LiHgPO4 (P-421m): theory against experiment

Volume. Calculations give 12.06 Å³/atom with r2SCAN+rVV10, 12.17 Å³/atom with r2SCANh and 12.25 Å³/atom with r2SCAN meta-GGA. In the lab it is 12.14 Å³/atom (293 K, diffraction).